{"formula": "chalcopyrite CdGeAs2", "sg": "I-42d", "case": "Li substituting for Ge, 10% Li", "xc": "r2SCAN", "a-axis length [Å]": 5.921, "length of lattice vector c [Å]": 11.52, "average distance from the dopant site to its 4 nearest neighbors [Å]": 2.470, "ΔV_atom/V_atom [%]": -0.059}
{"formula": "Ag3In", "sg": "C2/m", "case": "Zn substituting for In, 1 in 8", "xc": "r2SCAN", "a-axis length [Å]": 5.888, "cell length b [Å]": 5.887, "length of lattice vector c [Å]": 8.859, "average distance from the dopant site to its 12 nearest neighbors [Å]": 2.897, "ΔV_atom/V_atom [%]": -1.140}
{"formula": "Ba₂OTe", "sg": "P4/nmm, #129", "case": "bromine on the oxygen site (Br_O), 1 out of 8", "xc": "r2SCAN", "a-axis length [Å]": 5.120, "length of lattice vector c [Å]": 10.19, "average distance from the dopant site to its 5 nearest neighbors [Å]": 3.081, "ΔV_atom/V_atom [%]": 3.364}
{"formula": "rock-salt SnSe", "sg": "Fm-3m", "case": "Te substituting for Se, 1 in 16", "xc": "PBEsol", "a-axis length [Å]": 5.967, "average distance from the dopant site to its 6 nearest neighbors [Å]": 3.058, "ΔV_atom/V_atom [%]": 1.125}
{"formula": "Sc₂C", "sg": "P3̄m1, #164", "case": "titanium on the scandium site (Ti_Sc), 1 out of 18", "xc": "r2SCAN", "a-axis length [Å]": 3.306, "length of lattice vector c [Å]": 5.623, "average distance from the dopant site to its 3 nearest neighbors [Å]": 2.086, "ΔV_atom/V_atom [%]": -1.656}
{"formula": "Cu₃TiO₄", "sg": "Cm, #8", "case": "nickel on the copper site (Ni_Cu) (3-fold site), 1 out of 9", "xc": "r2SCAN", "a-axis length [Å]": 11.69, "cell length b [Å]": 2.973, "length of lattice vector c [Å]": 7.209, "average distance from the dopant site to its 3 nearest neighbors [Å]": 1.862, "ΔV_atom/V_atom [%]": -1.025}
{"formula": "hexagonal LiO", "case": "rhodium on the lithium site (Rh_Li) (site 2 of 2), 1 out of 16", "xc": "PBEsol", "a-axis length [Å]": 3.002, "length of lattice vector c [Å]": 8.682, "average distance from the dopant site to its 6 nearest neighbors [Å]": 1.966, "ΔV_atom/V_atom [%]": 5.965}
{"formula": "SrMg5", "sg": "P6/mmm", "case": "Pb substituting for Mg (6-fold site), 3.33% Pb", "xc": "r2SCAN", "remark": "doubtful: differences from other cells or methods may come from unequal k-meshes, smearings or other settings", "a-axis length [Å]": 6.204, "length of lattice vector c [Å]": 5.025, "average distance from the dopant site to its 6 nearest neighbors [Å]": 3.105}
{"formula": "Sr₂AsI", "sg": "R3̄m, #166", "xc": "r2SCAN", "a-axis length [Å]": 4.614, "length of lattice vector c [Å]": 23.54}
{"formula": "VWS₃Se", "sg": "P3m1, #156", "xc": "r2SCAN+D3(BJ)", "a-axis length [Å]": 3.203, "length of lattice vector c [Å]": 24.73}
{"formula": "RhBa₄O₆", "sg": "I4/mmm, #139", "case": "strontium on the barium site (Sr_Ba) (6-fold site), 1 out of 12", "xc": "r2SCAN", "a-axis length [Å]": 3.975, "length of lattice vector c [Å]": 24.09, "ΔV_atom/V_atom [%]": -1.073}
{"formula": "ZnS", "sg": "Cm", "experiment": "ZnS (wurtzite, P63mc): density = 4.09 g/cm³ (natural mineral)", "xc": "HSE06", "a-axis length [Å]": 6.640, "cell length b [Å]": 3.831, "length of lattice vector c [Å]": 12.73, "calculated density [g/cm3]": 4.059, "mean nearest-neighbour distance [Å]": 2.347, "avg. distance from Zn to its 4 NNs [Å]": 2.348}
{"formula": "ordered Hf₀.₂₅Zr₀.₇₅N", "sg": "P6̄m2, #187", "case": "titanium on the hafnium site (Ti_Hf), 1 out of 4", "xc": "r2SCAN", "a-axis length [Å]": 3.163, "length of lattice vector c [Å]": 10.92, "average distance from the dopant site to its 6 nearest neighbors [Å]": 2.242, "ΔV_atom/V_atom [%]": -0.995}
{"formula": "SrHfB2C2", "sg": "P-3m1", "xc": "r2SCAN", "a-axis length [Å]": 2.965, "length of lattice vector c [Å]": 8.204}
{"formula": "Nb₃CaO₆", "sg": "Immm, #71", "case": "tantalum on the niobium site (Ta_Nb) (6-fold site), 1 out of 12", "xc": "r2SCAN", "a-axis length [Å]": 6.669, "cell length b [Å]": 7.088, "length of lattice vector c [Å]": 10.28, "average distance from the dopant site to its 6 nearest neighbors [Å]": 2.057, "ΔV_atom/V_atom [%]": -0.087}
{"formula": "Mo₃WTaN₅", "sg": "P3m1, #156", "xc": "PBEsol", "a-axis length [Å]": 2.867, "length of lattice vector c [Å]": 14.19}
{"formula": "Bi₂SrO₄", "sg": "C2/m, #12", "case": "lutetium on the strontium site (Lu_Sr), 1 out of 4", "xc": "r2SCAN+D3(BJ)", "a-axis length [Å]": 19.25, "cell length b [Å]": 4.253, "length of lattice vector c [Å]": 6.228, "average distance from the dopant site to its 7 nearest neighbors [Å]": 2.425, "ΔV_atom/V_atom [%]": 0.230}
{"formula": "ordered GaP₀.₇₅As₀.₂₅", "sg": "Cmc2₁, #36", "xc": "r2SCAN", "a-axis length [Å]": 7.759, "cell length b [Å]": 13.44, "length of lattice vector c [Å]": 6.396}
{"formula": "BiLi₂CsBr₆", "sg": "R3̄, #148", "xc": "r2SCAN", "a-axis length [Å]": 7.014, "length of lattice vector c [Å]": 26.30}
{"formula": "TaSi₂", "sg": "P3₁12, #151", "case": "silver on the tantalum site (Ag_Ta), 1 out of 9", "xc": "r2SCAN", "a-axis length [Å]": 4.766, "length of lattice vector c [Å]": 6.644, "average distance from the dopant site to its 10 nearest neighbors [Å]": 2.763, "ΔV_atom/V_atom [%]": 0.808}
{"formula": "WV", "sg": "Pm3̄m, #221", "xc": "r2SCAN", "a-axis length [Å]": 3.066}
{"formula": "ZnPt₂MgBa", "sg": "I4̄m2, #119", "xc": "r2SCAN", "a-axis length [Å]": 4.316, "length of lattice vector c [Å]": 11.61}
{"formula": "1T-NbTe2", "sg": "P-3m1", "experiment": "NbTe2 (P-3m1): a = 3.66 Å (nanostructure); NbTe2 (hexagonal): density = 7.6 g/cm³ (298 K)", "xc": "r2SCAN+D3(BJ)", "a-axis length [Å]": 3.685, "length of lattice vector c [Å]": 6.849, "calculated density [g/cm3]": 7.176, "mean nearest-neighbour distance [Å]": 2.796, "avg. distance from Te to its 3 NNs [Å]": 2.796}
{"formula": "FeTeSe", "sg": "P2/m", "case": "Cl substituting for Se, 1 in 8", "xc": "PBEsol", "a-axis length [Å]": 5.050, "cell length b [Å]": 3.687, "length of lattice vector c [Å]": 5.946, "average distance from the dopant site to its 3 nearest neighbors [Å]": 2.408, "ΔV_atom/V_atom [%]": 0.553}